| crystal | symmetry | measured | method | calculated E_g (direct) [eV] | calculated fundamental gap including spin–orbit effects [eV] | ρ [g/cm^3] | ΔE vs. competing phases [meV atom⁻¹] |
|---|---|---|---|---|---|---|---|
| sulvanite Cu3NbSe4 | P-43m | smallest direct gap = 2.45 eV (powder, optical absorption), band gap = 2.13 eV (optical) | HSEsol | 2.77 | 2.17 | 5.55 | -103 |